Computed values

1. Au2In2Sb (space group No. 164), under uniaxial strain of -4.5% in the [11-20] direction, other dimensions fixed: DFT (LDA) density of states within about 0.2 eV of the Fermi level 0.370 states/eV per atom
2. Cs2K3ClI4 (space group No. 71): hybrid DFT (HSE06) highest zone-centre vibration of the computed cell 133.7 cm⁻¹
3. α-GeTe (space group No. 160), under 1 GPa pressure: DFT (PBEsol) volume 25.6 Å³ per atom [lab value: GeTe (Fm-3m) at ambient pressure: volume 27.16 Å³/atom (diffraction)]
4. Ga4PBiSb2 (space group No. 25): hybrid DFT (HSE06) lowest optical phonon at the zone centre (negative if imaginary) 43.04 cm⁻¹
5. Rb2CdO2 (space group No. 72): r²SCAN+D3(BJ) mean electronic relative permittivity 3.405, long-wavelength refractive index (mean over directions) 1.845
6. Nb2CuCS2 (space group P3m1), -0.5% biaxial strain in the (11-20) plane: r²SCAN+SOC volume 14.6 Å³ per atom
7. Ca2AsPS6 (space group No. 146), (0001) in-plane biaxial strain of -1%: MACE-MPA-0+D3(BJ) (machine-learned potential) (remark: without LO-TO splitting) highest zone-center phonon frequency 520 cm⁻¹
8. ScTi5W2Zn4 (space group No. 139): DFT (r2SCAN) net magnetic moment 0.10 μB per atom
9. CaPb2WO6 (space group No. 12): HSEsol hole mass (harmonic mean over directions) 0.670 m_e, shear modulus (Hill average) 40.25 GPa, Young's modulus (Hill average) 108.1 GPa, highest zone-centre vibration of the computed cell 838.4 cm⁻¹, Poisson's ratio (Hill average) 0.343, longitudinal speed of sound in a polycrystal 4.370 km/s
10. Ru5CoAl6 (space group No. 123): DFT (r2SCAN) resistivity from phonons at 300 K (in the basal plane) 8.173 μΩ cm, resistivity from phonons at 300 K (along c) 15.13 μΩ cm, electron-phonon coupling constant λ 0.341, electrons' mean free path at 300 K 8.622 nm
11. hexagonal LiZnSb (space group P63mc): hybrid DFT (HSE06) computed band gap 1.03 eV
12. GaAl4N5 (space group No. 87), ε_[001] = +1%, uniaxial: DD-r²SCANH computed band gap 5.38 eV